First-principles data

* Ru₂AgCu₃ (space group Amm2): r2SCAN cell volume per atom 13.4 Å³ per atom
* Ca₃HfZr₂N₆ (space group C2/m): PET-MAD-S 1.6 (machine-learned potential) G_H 133.3 GPa, VRH-averaged elastic modulus E 316.7 GPa, frequency of the highest optical mode at Γ in the computed cell 622.2 cm-1, CaHfN₂–CaZrN₂ mixing energy (R-3m endmembers as reference) 0.701 meV/atom, polycrystalline Poisson's ratio ν (Hill average) 0.188, longitudinal wave velocity of the polycrystalline aggregate 7.630 km/s
* CuNb₂O₆ (space group P-1): PBEsol (remark: not the ground state; doubtful) electron effective mass m* 2.17 m_0
* TaWGeSi3 (space group P4mm), -0.8% biaxial strain in the (100) plane: r2SCAN cell volume per atom 14.2 Å³ per atom
* CdS (space group R3m): r2SCAN cell volume per atom 25.4 Å³ per atom [experiment: CdS (F-43m): volume 24.81 Å³/atom (diffraction)]
* Cd₄Hg₂S₄TeSe (space group P1), +1.5% isotropic strain within the (001) plane: r2SCAN (remark: without LO-TO splitting) highest-frequency Γ mode without LO–TO splitting 275 cm-1
* LuPt₃B (space group P4mm): HSE06 DOS within ~0.2 eV of E_F 0.139 states/eV per atom
* CdCN₂ (space group R-3m): r2SCAN cell volume per atom 13.2 Å³ per atom [experiment: volume 13.10 Å³/atom (diffraction)]
* PbSiGe6 (space group I-4), +3% biaxial strain in the (001) plane: PBEsol minimum optical phonon frequency ω_min at the Γ point (imaginary modes negative) 56.03 cm-1
* Fe₂Se₃ (space group R-3c): PBEsol stiffness matrix element C33 182.0 GPa, stiffness matrix element C44 99.63 GPa, polycrystalline Poisson's ratio ν (Hill average) 0.251, longitudinal wave velocity of the polycrystalline aggregate 5.677 km/s, polycrystalline transverse sound velocity 3.272 km/s, Debye temperature from elastic constants 433.6 K
* ordered WS₁.₅Te₀.₅ (space group Pm): r2SCAN+D3(BJ) cell volume per atom 20.1 Å³ per atom
* Au3Si (space group Pmm2): PBEsol DOS within ~0.2 eV of E_F 0.295 states/eV per atom, mean Fermi velocity ⟨v_F⟩ 9.424 10⁵ m/s
* Nb₂VCN₂ (space group Amm2): HSE06 calculated electronic band gap 0.00 eV
* Hf₂NS (space group P6₃/mmc): PBEsol room-temperature resistivity 24.4 μΩ-cm
* PtZn₃ (space group P4/mmm): PBEsol minimum optical phonon frequency ω_min at the Γ point (imaginary modes negative) 84.00 cm-1
* LiAgS (space group Cmme): r2SCAN calculated electronic band gap 2.09 eV
* Re₃SnGe₂ (space group P6/mmm), lattice parameters set to Mn₃SnGe₂ values: r2SCAN avg. NN distance r_NN 2.541 Å, Re-site bond length averaged over the 10 nearest neighbours 2.593 Å
* In₃AlAs₂Sb₂ (space group Cmm2), +0.5% [010] uniaxial strain: HSE06 minimum optical phonon frequency ω_min at the Γ point (imaginary modes negative) 47.82 cm-1
* AlN (space group R3m), -1.6% uniaxial strain along [0001]: PBEsol+D3(BJ) strain energy E_s 3.222 meV/atom, tension-positive uniaxial stress -6.243 GPa
* CaZrO₃ (space group R3c): r2SCAN (remark: without LO-TO splitting) highest-frequency Γ mode without LO–TO splitting 770 cm-1
* Sr₈N₄Se (space group F-43m): r2SCAN cell volume per atom 28.4 Å³ per atom
* GePTe₃ (space group R-3), -1.5% isotropic strain within the (0001) plane: rVV10 cell volume per atom 30.6 Å³ per atom
* Y₃Sc₂InN₆ (space group C2/m): PBEsol minimum optical phonon frequency ω_min at the Γ point (imaginary modes negative) -48.68 cm-1
* TaAs2 (space group P4/nmm): WC E_f -0.26 eV/atom
* Ca₂Rh₃As (space group R-3m), -1% isotropic strain within the (0001) plane: r2SCAN lattice constant a 5.468 Å, c-axis length 12.02 Å, mass per unit volume 7.426 g/cc, avg. NN distance r_NN 2.680 Å, minimum first-shell distance around Rh 2.550 Å, longest center-to-vertex distance in the Rh coordination polyhedron 3.130 Å
* Ti₄C₃Si (space group Pmm2): PBEsol E_f -0.31 eV/atom
* RbCdIrBr₄Cl₂ (space group C2), +2.4% isotropic strain within the (100) plane: r2SCAN low-frequency dielectric constant 6.3
* InGeGaTe₃ (space group I4mm), -1% isotropic strain within the (100) plane: r2SCAN cell volume per atom 27.8 Å³ per atom
* Sn₃PtS₆Se₂ (space group P3m1): TM (remark: doubtful: it includes the strain energy of another functional's geometry) E_f -0.50 eV/atom
* PtAl4Si (space group P4/mmm): optB88-vdW cell volume per atom 17.8 Å³ per atom
* CuZnCl₃ (space group Cmc2₁): rVV10 (remark: without LO-TO splitting) highest-frequency Γ mode without LO–TO splitting 293 cm-1
* TaNbCSe₂ (space group P3m1): BEEF-vdW DOS within ~0.2 eV of E_F 0.202 states/eV per atom